DFT results

| Formula | Symmetry | Case | lab value | Method | Remark | Result |
|---|---|---|---|---|---|---|
| TiHf2NbC4 | C2/m | (010) surface, 7.9 Å film | - | DFT-PBEsol | - | average nearest-neighbor distance 2.146 Å; film thickness measured between the outermost atomic centers 6.308 Å; shortest interatomic distance d_min 2.045 Å |
| CoNiSi₄ | P4/mmm | - | - | DFT (LDA) | doubtful: it includes the strain energy of another functional's geometry | formation enthalpy -0.47 eV/atom |
| Ta3In | Fm-3m | - | - | DFT-PBE | doubtful: the cell and its end members may not have kept one structure | ΔH_mix from the Im3̄m end members Ta and In 220.7 meV/atom |
| Si3Ge | Fmm2 | - | - | GFN1-xTB (tight binding) | - | shear modulus (VRH average) 32.07 GPa; Young's modulus (Voigt–Reuss–Hill average) 84.22 GPa; VRH Poisson's ratio 0.313; isotropic aggregate VP 6.548 km s⁻¹; transverse wave speed cT in a polycrystalline solid 3.416 km s⁻¹; ΘD (elastic) 396.2 K |
| zirconium germanate | I4₁/a | (001) surface, 7.9-Å-thick slab | - | DFT (LDA) | - | ionization potential 7.81 eV |
| Ru₃Ga | I4/mmm | (100) surface, 7.4-Å-thick slab | - | rev-vdW-DF2 | - | N(E) within ~0.2 eV of EF 1.425 states/eV per atom |
| rock-salt HfN | Fm-3m | - | - | RPBE | - | N(E) within ~0.4 eV of EF 0.305 states/eV per atom |
| ordered In₀.₂₅Al₀.₇₅ | Pmmm | (110) surface, 4.8-Å-thick slab | - | DFT (LDA) | - | E_vac − EF 4.32 eV |
| Ag2CuAl9 | P4/mmm | Zn substituting for Al (site 2 of 4), 1 in 36 | - | PET-MAD-S 1.6 (machine-learned potential) | - | substitution energy 0.03 eV |
| Cd₆SSe₅ | P3m1 | - | - | HSE06@PBE | - | calculated max. energy gap near EF 1.474 eV; calculated E_LUMO − E_HOMO 1.474 eV |
| NiGe | - | (010) film, about 10 Å thick, with Pd for the outermost Ni | - | DFT-PBE | - | average nearest-neighbor distance 2.406 Å; thickness d from the bottommost to the topmost atom 8.614 Å; nearest-neighbour distance from a substitution site to the rest of the slab 2.405 Å |
| Ga₃Al₂P₃As₂ | Imm2 | (100) surface, 5.9-Å-thick slab | - | SevenNet-l3i5 (machine-learned potential) | - | surface energy γ 0.76 J m-2 |
| Ti₄CN₃ | Cmmm | - | - | DFT-r2SCAN | - | N(E) within ~0.4 eV of EF 0.363 states/eV per atom |
| MgZn₅Al₄N₈ | C2 | - | - | PET-OMAD-S+D3(BJ) (machine-learned potential) | - | bulk modulus 71 GPa |
| ordered Si₀.₂₅Ge₀.₇₅ | P4̄m2 | - | - | MACE-MPA-0 (machine-learned potential) | - | volume per atom 22.4 A^3/atom |
| ZnPS₃ | C2/m | 2D sheet, 2 monolayers | - | DFT (LDA) | - | ionization potential 6.19 eV |
| In₂Bi | P6̄m2 | (112̄0) surface, 10.9-Å-thick slab | - | DFT-r2SCAN | - | E_vac − EF 4.08 eV |
| MgHgZnS₃ | P3m1 | (112̄0) surface, 4.0-Å-thick slab | - | DFT-PBEsol | - | surface energy γ 0.30 J m-2 |
| B3N2P | P3m1 | Ge substituting for P, 1 in 4 | - | r2SCAN+rVV10 | - | N(E) within ~0.4 eV of EF 0.061 states/eV per atom |
| molybdenum ditelluride | P2₁/m | 2D sheet, 1-layer slab | MoTe2 (1T' (monoclinic), P21/m): work function 4.5 eV (film, UPS) | PBE+D3(BJ) | - | E_vac − EF 4.42 eV |
| NiFe | R3̄m | (101̄0) surface, 5.7-Å-thick slab | - | DFT-PBEsol | - | N(E) within ~0.2 eV of EF 1.135 states/eV per atom; spin polarisation near the Fermi level -71.09 %; largest atomic spin magnetic moment 2.848 μ_B |
| rhombohedral graphite (carbon) | - | 2D sheet, 3 monolayers | C (P63/mmc): work function 4.8 eV (film, 7 layers, Kelvin probe force microscopy in ultra-high vacuum) | DFT-HSE06 | doubtful: the step to a band edge, which was taken from another method's bands, may not hold here | E_vac − EF 4.36 eV |
| B₂NP | P3m1 | neutral V_B (3-fold site), 36-site supercell | - | DFT-PBEsol | - | mean outward NN displacement Δr around the defect 0.366 Å; maximum change in position of a host atom 0.369 Å |
| ordered W₀.₅Mo₀.₅N | P3m1 | neutral V_W (site 1 of 2), 32-site supercell | - | DFT-r2SCAN | - | N(E) within ~0.4 eV of EF 0.347 states/eV per atom |